| Formula | Symmetry | System | Functional | Remark | Result | observed |
|---|---|---|---|---|---|---|
| Ba₂HfPbO₆ | P4/mmm | - | DFT-HSE06 | - | calculated minimum vertical band gap 2.235 eV | - |
| InGa3Al2P2As4 | P1 | +2% uniaxial strain along [100], other dimensions held | DFT-PBEsol | - | direction-averaged hole mass mh (harmonic mean) 0.155 m_e; E_strain 3.691 meV per atom; σ (uniaxial, tension positive) 2.573 GPa | - |
| ordered InGa₀.₅Al₀.₅O₃ | P-6m2 | +1.6% [0001] uniaxial strain | DFT-PBEsol | doubtful | direction-averaged hole mass mh (harmonic mean) 1.911 m_e | - |
| Al₂B₂N₃Sb | Amm2 | at a pressure of 2 GPa | PET-OMAD-S (machine-learned potential) | - | V/N 14 Å^3/atom | - |
| hexagonal GeSb4Te7 | P-3m1 | +2.25% shear strain between [11-20] and [0001] | HSE06@PBE | doubtful: the step to a band edge, which was taken from another method's bands, may not hold here | calculated band gap 0.2 eV | GeSb4Te7 (amorphous): optical gap 0.5 eV (film, optical transmission) |
| VReS₃Se | P3m1 | with the lattice vectors of SnReS₃Se | DFT-HSE06 | - | calculated band gap 0.0 eV | - |
| Ca₂TiSnO₆ | Fm-3m | - | rigid-ion Morse (force field) | without LO-TO splitting | top zone-centre optical mode 946 cm^-1 | - |
| BiRuO₃ | R3c | -4.5% [0001] uniaxial strain | DFT-PBEsol | - | V/N 12 Å^3/atom | - |
| Al4Se3S | P3m1 | - | PBEsol+D3 | - | average electron effective mass 0.76 m_e | - |
| tetragonal ZrO₂ | - | +0.5% [001] uniaxial strain | DFT-PBE | - | average Poisson strain -0.047 % | - |
| B11 TiAg | - | - | DFT-r2SCAN | - | V/N 17 Å^3/atom | TiAg (P4/mmm): volume 17.17 Å³/atom (diffraction) |
| Nb₅SiC₆ | P31m | - | DFT (LDA) | - | N(E) within ~0.4 eV of EF 0.368 states/eV per atom | - |
| In₄Al₂Sb₂PN₃ | Pm | with the lattice vectors of Ga₄Al₂Sb₂PN₃ | DFT-PBEsol | - | mean nearest-neighbour distance 2.174 Å; mean radius of the first coordination shell around the indium site 2.370 Å | - |
| Fe | Fm-3m | +0.8% biaxial strain in the (001) plane | DFT-PBE | doubtful | V/N 10 Å^3/atom | unstrained Fe (Im-3m): volume 11.77 Å³/atom (300 K, diffraction) |
| L12 Fe₃Pt | Pm-3m | - | DFT-r2SCAN | - | heat of formation -0.2 eV per atom | - |
| CaGa2 | P6/mmm | started as P6/mmm | DFT-PBEsol | doubtful | unit-cell edge length a 4.343 Å; shortest Ga nearest-neighbor distance 2.507 Å | a = 4.323, c = 4.323 Å (AlB2 type) |
| Li6NBr3 | I4/m | - | PBEsol+D3(BJ) | - | heat of formation -1.4 eV per atom | - |
| GeSb₂Te₄ | - | two-dimensional crystal | r2SCAN+rVV10 | doubtful | electron affinity 4.2 eV | - |
| B2 CoSi | - | - | DFT-PBEsol | - | V/N 10 Å^3/atom | - |
| α-cristobalite SiO2 | P41212 | +3.6% biaxial strain in the (001) plane | DFT-PBEsol | - | lowest ω_opt(Γ) (< 0 if imaginary) 25.25 cm^-1; mean electronic dielectric constant ε∞ 2.154; static refractive index n(0) averaged over directions 1.468; birefringence (ne − no) -0.010 | unstrained SiO2 (P43212): electronic permittivity 2.211 (in the basal plane); unstrained SiO2 (low (α) cristobalite, P41212): refractive index 1.48 (at 589 nm, mean index); unstrained SiO2 (β-cristobalite (low), P41212): size of the birefringence 0.003 (at 589 nm) |
| Pt₂Si₃ | P6₃/mmc | biaxially strained by +2.4% in the (0001) plane | PET-MAD-S 1.6 (machine-learned potential) | - | E_strain 14.21 meV per atom; mean in-plane stress σ∥ (positive = tensile) 5.767 GPa | - |
| MgGeTe3 | Pm | -2.4% biaxial strain in the (001) plane | rev-vdW-DF2 | - | V/N 29 Å^3/atom | - |
| rock-salt LaP | Fm-3m | [110], [001] shear strain component = +2.4% | PBE+D3 | doubtful | N(E) within ~0.2 eV of EF 0.095 states/eV per atom | - |
| TiNiSi-type MnNiGe | - | +2.4% [010] uniaxial strain | DFT-PBE | - | distance from Mn to its farthest first-shell neighbor 3.208 Å | - |
| ordered PbHf₀.₅Ti₀.₅O₃ | P4/mmm | with the lattice vectors of Pb₂HfZrO₆ | DFT (LDA) | - | calculated minimum vertical band gap 1.609 eV | - |
| simple cubic Sn | - | at a pressure of 2 GPa | optB86b-vdW | - | V/N 28 Å^3/atom | Sn (I41/amd) at ambient pressure: volume 27.05 Å³/atom (diffraction) |
| GeGaSbS₄ | R3m | - | rev-vdW-DF2 | - | heat of formation -0.4 eV per atom | - |
| MgSe | P63mc | on the lattice of MgS | PBE0@PBE | - | calculated minimum vertical band gap 4.886 eV | unstrained MgSe (zincblende, F-43m): band gap 4.0 eV |
| BiSb₃SeTe₅ | Imm2 | - | LAK | - | N(E) within ~0.2 eV of EF 0.549 states/eV per atom | - |
| Ba₂TiSnO₆ | Fm-3m | under biaxial strain of +2.4% in the (001) plane, other dimensions fixed | DFT-PBEsol | - | E_strain 16.54 meV per atom; mean in-plane stress σ∥ (positive = tensile) 8.186 GPa | - |
| Nb₄VN₅ | I4/mmm | - | DFT-PBEsol | - | net spin moment 0.1 μB/atom | - |
| CuInSe₂ | Amm2 | - | DFT-PBEsol | - | energy per atom referenced to the I-42d atomic arrangement 60.95 meV per atom | - |